{"compound": "Ba2Sr2GeTe2", "space_group": "I-4", "method": "r²SCAN+rVV10", "average volume per atom [Å³ per atom]": 36.6}
{"compound": "LaPaC2", "space_group": "No. 166", "method": "r²SCAN+rVV10", "average volume per atom [Å³ per atom]": 18.1}
{"compound": "HgIn2SnS6", "space_group": "No. 141", "method": "r²SCAN+rVV10", "average volume per atom [Å³ per atom]": 23.7}
{"compound": "TlIn2GaO5", "space_group": "Pnma", "method": "DFT-r2SCAN", "average volume per atom [Å³ per atom]": 14.3}
{"compound": "HeNi4P12", "space_group": "No. 204", "method": "DFT-r2SCAN", "average volume per atom [Å³ per atom]": 14.0}
{"compound": "Cu2ReCl6", "space_group": "No. 14", "method": "r²SCAN+rVV10", "average volume per atom [Å³ per atom]": 21.3}
{"compound": "CsAgHfSe3", "space_group": "No. 11", "method": "r²SCAN+rVV10", "average volume per atom [Å³ per atom]": 28.1}
{"compound": "MgPd2Ga", "space_group": "No. 123", "method": "DFT-r2SCAN", "average volume per atom [Å³ per atom]": 15.1}
{"compound": "CuGa15As15At", "space_group": "No. 8", "method": "r²SCANh", "average volume per atom [Å³ per atom]": 23.1}
{"compound": "Th8Zn5Ga3Si10", "space_group": "Amm2", "method": "DFT-r2SCAN", "average volume per atom [Å³ per atom]": 20.5}
{"compound": "Ca4Tc5O20", "space_group": "No. 88", "method": "DFT-r2SCAN", "average volume per atom [Å³ per atom]": 15.4}
{"compound": "NiAu2Pb3Bi3", "space_group": "No. 189", "method": "DFT-r2SCAN", "average volume per atom [Å³ per atom]": 25.2}
{"compound": "titanium(IV) sulfide (TiS2)", "space_group": "No. 62", "method": "r²SCAN+rVV10", "average volume per atom [Å³ per atom]": 19.2, "measured": "TiS2 (C2/m): volume 39.12 Å³/atom (diffraction)"}
{"compound": "Ta2WN3", "space_group": "No. 189", "method": "DFT-r2SCAN", "average volume per atom [Å³ per atom]": 11.2}
{"compound": "Pb2InTe2Br", "space_group": "No. 63", "method": "r²SCAN+rVV10", "average volume per atom [Å³ per atom]": 32.7}
{"compound": "La5Ge3", "space_group": "No. 193", "method": "r²SCAN+rVV10", "average volume per atom [Å³ per atom]": 30.2}
{"compound": "Ni8CrGe7Te8O48", "space_group": "C2", "method": "r²SCAN+U", "average volume per atom [Å³ per atom]": 10.6}
{"compound": "RaCu9Al4", "space_group": "No. 140", "method": "DFT-r2SCAN", "average volume per atom [Å³ per atom]": 15.1}
{"compound": "PdPtAl4", "space_group": "No. 123", "method": "DFT-r2SCAN", "average volume per atom [Å³ per atom]": 17.1}
{"compound": "Hf3Al", "space_group": "I4/mmm", "method": "DFT-r2SCAN", "average volume per atom [Å³ per atom]": 20.4}
{"compound": "Li2Ni23O24", "space_group": "No. 166", "method": "r²SCAN+U", "average volume per atom [Å³ per atom]": 9.1}
{"compound": "Be4CdPo5", "space_group": "No. 82", "method": "SCAN", "average volume per atom [Å³ per atom]": 27.0}
{"compound": "La3Bi2Se3", "space_group": "No. 139", "method": "r²SCAN+rVV10", "average volume per atom [Å³ per atom]": 29.8}
{"compound": "GaTi4Se8I", "space_group": "No. 160", "method": "r²SCAN+rVV10", "average volume per atom [Å³ per atom]": 32.1}
{"compound": "Bi2HgO4", "space_group": "P21/c", "method": "r²SCAN+rVV10", "average volume per atom [Å³ per atom]": 17.3}
{"compound": "BaSr2ONF", "space_group": "No. 62", "system": "spin-unpolarized", "method": "DFT-HSE06", "average volume per atom [Å³ per atom]": 19.6}
{"compound": "CaMoO4", "space_group": "Pbcn", "method": "DFT-r2SCAN", "average volume per atom [Å³ per atom]": 13.4, "measured": "CaMoO4 (I41/a): volume 12.98 Å³/atom (diffraction)"}
{"compound": "LiSc2PSe2", "space_group": "No. 164", "method": "r²SCAN+rVV10", "average volume per atom [Å³ per atom]": 19.7}
{"compound": "GaGe2Si15Te2", "space_group": "C2/m", "method": "r²SCAN+D4", "average volume per atom [Å³ per atom]": 22.1}
{"compound": "Y3C", "space_group": "No. 71", "method": "rev-vdW-DF2", "average volume per atom [Å³ per atom]": 25.0}
{"compound": "NiPd3Ge4", "space_group": "P21/m", "method": "DFT-r2SCAN", "average volume per atom [Å³ per atom]": 15.5}
{"compound": "ThZrMn18Co20", "space_group": "No. 87", "method": "DFT-r2SCAN", "average volume per atom [Å³ per atom]": 12.2}